Simulation summary

PBEsol run on Cu₂In₂SSe₄Zn (Cm) finished: E_form = -0.47 eV atom⁻¹
vdW-DF run on FI₂Y (P6₃/mmc), -3% biaxial strain in the (11-20) plane finished: wavenumber of the lowest-lying optical phonon at the Brillouin zone centre (negative if imaginary) = 23.64 1/cm
TM run on CInLi (F4̄3m) finished: E_form = 0.37 eV atom⁻¹
optB86b-vdW run on N₃TaW₂ (P4/mmm) finished: E_form = -0.69 eV atom⁻¹
HSE06 run on Cd₂Mg₂SSe₃ (Imm2) finished: largest normal-mode wavenumber at the simulation cell's Brillouin-zone center = 240.2 1/cm, mixing energy relative to MgCdS₂ and MgCdSe₂ in the I41/amd structure = 9.095 meV per atom
PBEsol run on Ag₂InLa₃ (P4/mmm) (remark: doubtful: the average over energy may be far from the value at the Fermi level itself, and can even change the other way) finished: mean density of states in a window of roughly ±0.2 eV centred on EF = 1.092 states/eV per atom
DD-r2SCANH run on SiO₂ (silica) (C222₁) finished: calculated min. direct gap = 10.57 eV [experiment: SiO2 (P42/mnm): optical gap 8.75 eV (single crystal, 290 K, optical absorption threshold)]
WC run on As₂K₃RbZn (R3m) (remark: doubtful: it includes the strain energy of another functional's geometry) finished: E_form = -0.42 eV atom⁻¹